When Lu2PoS2 [Immm] is calculated with r2SCAN+rVV10, the mean atomic volume is 28.6 Å³/atom. We ran r²SCAN on Ag3SiP7 [P21/m, no. 11] and found that its mean atomic volume is 18.8 Å³/atom. When Ti2Co2Pd [P4/mbm, no. 127] is calculated with r²SCAN, the mean atomic volume is 13.6 Å³/atom. We ran r²SCAN on Ti3Co2Au3 [P-62m, no. 189] and found that its mean atomic volume is 15.1 Å³/atom. When ScPt3Zn2 [P-3m1, no. 164] is calculated with r²SCAN, the mean atomic volume is 15.3 Å³/atom. We ran r²SCAN on Ti3Co4As4 [Pm, no. 6] and found that its mean atomic volume is 14.3 Å³/atom. We ran r²SCAN on Sc5Co4Rh [P4/mmm, no. 123] and found that its mean atomic volume is 15.7 Å³/atom. We ran r²SCAN on Pd8Al2Sb [C2/m] and found that its mean atomic volume is 15.3 Å³/atom. We ran r²SCAN on Ba5Ru3O12 [Pnma, no. 62] and found that its mean atomic volume is 15.9 Å³/atom. When NaPbB5O9 [P21/c, no. 14] is calculated with r²SCAN, the mean atomic volume is 11.1 Å³/atom. When it is measured, the volume is 11.02 Å³/atom (296 K, diffraction). We ran r²SCAN on La6RuRh2Pt [R3, no. 146] and found that its mean atomic volume is 29.8 Å³/atom. When Rb2NpPu2S6 [C2/m, no. 12] is calculated with r2SCAN+rVV10, the mean atomic volume is 30.4 Å³/atom. When LaAu2Zn [Cmcm] is calculated with r²SCAN, the mean atomic volume is 22.1 Å³/atom. When Mg2CoRuSb2 [Ibam] is calculated with r²SCAN, the mean atomic volume is 18.9 Å³/atom. We ran r2SCAN+rVV10 on Cd2CP2O6Cl2·5H2O [P-1, no. 2] and found that its mean atomic volume is 10.9 Å³/atom. In experiments on it, the volume is 11.21 Å³/atom (120 K, diffraction). When C14H18Cl2N2O2Pd [P21/c, no. 14] is calculated with r2SCAN+rVV10, the mean atomic volume is 9.7 Å³/atom. When silicon monotelluride [Cmc21, no. 36] is calculated with r2SCAN+rVV10, the mean atomic volume is 28.7 Å³/atom. When C7H8O3 [P-1, no. 2] is calculated with r2SCAN+rVV10, the mean atomic volume is 8.6 Å³/atom. In the lab, it shows a volume of 9.56 Å³/atom (293 K, diffraction). We ran r²SCAN on MnRh2Ga4 [P4/mmm, no. 123] and found that its mean atomic volume is 14.9 Å³/atom. We ran r²SCAN on Sr4Pd4O11 [P1, no. 1] and found that its mean atomic volume is 13.1 Å³/atom. When Ru2MnGe [P4/mmm, no. 123] is calculated with r²SCAN, the mean atomic volume is 13.3 Å³/atom. When Sc7Au2Te2 [Imm2, no. 44] is calculated with r²SCAN, the mean atomic volume is 23.1 Å³/atom. When C5H12ClN [P21/c, no. 14] is calculated with r2SCAN+rVV10, the mean atomic volume is 8.7 Å³/atom. Measurements on C5H12ClN (P21/c) find a volume of 9.21 Å³/atom (173 K, diffraction). We ran r²SCAN on Y2RhIr [Fm-3m, no. 225] and found that its mean atomic volume is 19.9 Å³/atom. We ran r2SCAN+rVV10 on ReBr2Cl2 [C2/m, no. 12] and found that its mean atomic volume is 24.6 Å³/atom. We ran r²SCAN on FeCoSb6 [C2/m, no. 12] and found that its mean atomic volume is 23.7 Å³/atom. When SrSn8 [I4/mmm, no. 139] is calculated with r²SCAN, the mean atomic volume is 28.7 Å³/atom. We ran r2SCAN+rVV10 on UOICl [R3m] and found that its mean atomic volume is 24.7 Å³/atom. We ran r²SCAN on Sc3FeZn2 [P4/mmm, no. 123] and found that its mean atomic volume is 17.9 Å³/atom. When Hf4TiPd [P4/mmm, no. 123] is calculated with r²SCAN, the mean atomic volume is 20.1 Å³/atom. When YbHfO3 [Pnma, no. 62] is calculated with r²SCAN, the mean atomic volume is 12.7 Å³/atom. We ran r²SCAN on Sr3In2Sn4 [C2/m] and found that its mean atomic volume is 31.8 Å³/atom.